formula; space group; case; functional; remark; result; experiment
In5GaN5As; Cm; -1% biaxial strain in the (001) plane; optPBE-vdW; -; density of states within about 0.4 eV of the Fermi level 0.075 states/eV per atom; -
orthorhombic Mn3HgS4; Pmm2; -; PET-OMat-S (machine-learned potential); "not the ground state; without LO-TO splitting"; highest zone-center phonon frequency 291 cm⁻¹; -
NiCuZn2Se4; I-42m; -; PET-OMat-S (machine-learned potential); -; bulk modulus 60 GPa; -
LaAlS3; R-3c; -; DFT (r2SCAN); -; volume 20.5 Å³ per atom; -
triclinic C18H4I4N4S4; P-1; -; r²SCAN+D4+SOC; doubtful: it includes the strain energy of another functional's geometry; formation energy 0.13 eV per atom; -
BaPtSn; P213; -; PET-MAD-S 1.6 (machine-learned potential); -; formation energy -0.96 eV per atom; -
orthorhombic Fe5Al6; Immm; -; PET-OMat-S (machine-learned potential); -; formation energy -0.28 eV per atom; -
orthorhombic In2GaAlN4; Imm2; +1% biaxial strain in the (001) plane; DFT (r2SCAN); -; mean electron effective mass 0.15 electron masses; -
tetragonal NaGaGeO4; I-4; -; hybrid DFT (HSE06); -; computed band gap 5.16 eV; -
monoclinic Ga2Si2S5O; Cm; -; r²SCAN+D3(BJ)-ATM; -; hole mass (harmonic mean over directions) 0.738 m_e; -
orthorhombic Rb2MgIBr3; Immm; at 6 GPa; DFT (r2SCAN); -; volume 30.6 Å³ per atom; -
orthorhombic sulfur dioxide; Aea2; +1% uniaxial strain along [010]; HSE06+D3; -; "computed smallest direct gap 5.157 eV; hole mass (harmonic mean over directions) 2.072 m_e; energy relative to the unstrained cell 0.001 meV/atom; uniaxial stress, positive in tension 0.169 GPa"; -
tetragonal copper(II) selenide; I4/m; on the lattice of AuSe; PBEsol+DMFT; -; computed band gap 0.00 eV; -
cubic Rn; Fm-3m; started as fcc; BEEF-vdW; -; "shear modulus (Hill average) 1.30 GPa; Young's modulus (Hill average) 3.41 GPa; elastic constant C11 3.91 GPa; elastic constant C12 2.55 GPa; elastic constant C44 2.01 GPa"; -
In2VF6; C2/m; spins alternating (110) planes; DFT (r2SCAN); doubtful: it includes the strain energy of another functional's geometry; energy relative to the ferromagnetic start -42.24 meV per V atom; -
monoclinic CsCrSb2S7; C2; -; OFR2; -; computed band gap 1.20 eV; -
hexagonal V2CrN; P63/mmc; -; DFT (r2SCAN); -; "density 6.446 g/cm³; mean distance to the nearest neighbour 2.142 Å; lattice constant a 2.790 Å; lattice constant c 12.83 Å; mean distance from the V site to its 3 nearest neighbours 1.990 Å"; -
monoclinic Pb4Sn3S6Se; Cm; +1% uniaxial strain along [010]; SG4; -; volume 25.0 Å³ per atom; -
orthorhombic In3AlP3As; Pmm2; -; DFT (LDA); doubtful: it includes the strain energy of another functional's geometry; formation energy -0.28 eV per atom; -
rhombohedral Fe2Co2Pd3; R3m; -; DFT (r2SCAN); -; net magnetic moment 1.54 μB per atom; -
BaRh3Ni2; P6/mmm; -; PET-OMat-S (machine-learned potential); without LO-TO splitting; highest zone-center phonon frequency 247 cm⁻¹; -
B2 TiRu; -; -1.5% uniaxial strain along [111]; SCAN; -; volume 14.1 Å³ per atom; unstrained TiRu (Pm-3m): volume 14.42 Å³/atom (diffraction)
C5H6N2O5; P-1; -; MGGAC; -; computed band gap 3.04 eV; -
trigonal LaZrNbO6; P-31c; on the lattice of LaTiNbO6; DFT-PBEsol; -; elastic Debye temperature 419.9 K; -
tetragonal TiIr2Ga; I4/mmm; -3% uniaxial strain along [001]; DFT (r2SCAN); -; mean transverse strain 1.017 %; -
C15 CaPt2; -; -; BLYP; -; density of states within about 0.2 eV of the Fermi level 0.675 states/eV per atom; -
tetragonal CaTaNO2; P4mm; -; SCAN; -; mean electron effective mass 0.61 electron masses; -
cubic quadruple perovskite LaMn7O12; -; at 6 GPa; DFT-PBEsol; -; net magnetic moment 1.30 μB per atom; LaMn7O12 (C2/m): net moment 0.2 μB/atom (a remanent moment, at a low temperature, by magnetisation measurements, on a polycrystal)
trigonal Co3Ti2Si; P-3m1; -; DFT (r2SCAN); -; volume 12.3 Å³ per atom; -
monoclinic Mg3Cd2Zn3O8; Cm; at 3 GPa; DFT (r2SCAN); -; "lattice constant a 22.25 Å; lattice constant b 3.296 Å; lattice constant c 5.696 Å; density 5.115 g/cm³; mean distance to the nearest neighbour 1.977 Å; shortest distance from Zn to its first shell of neighbours 1.950 Å"; -
tetragonal Ca4Zn2N2BiSb; P4/mmm; P4/mmm order with 100% unlike pairs; PET-OMAD-S (machine-learned potential); -; energy relative to the I4/mmm order -0.720 meV/atom; -
orthorhombic Ag13In3; Amm2; +2% uniaxial strain along [100]; DFT (LDA); -; computed band gap 0.00 eV; -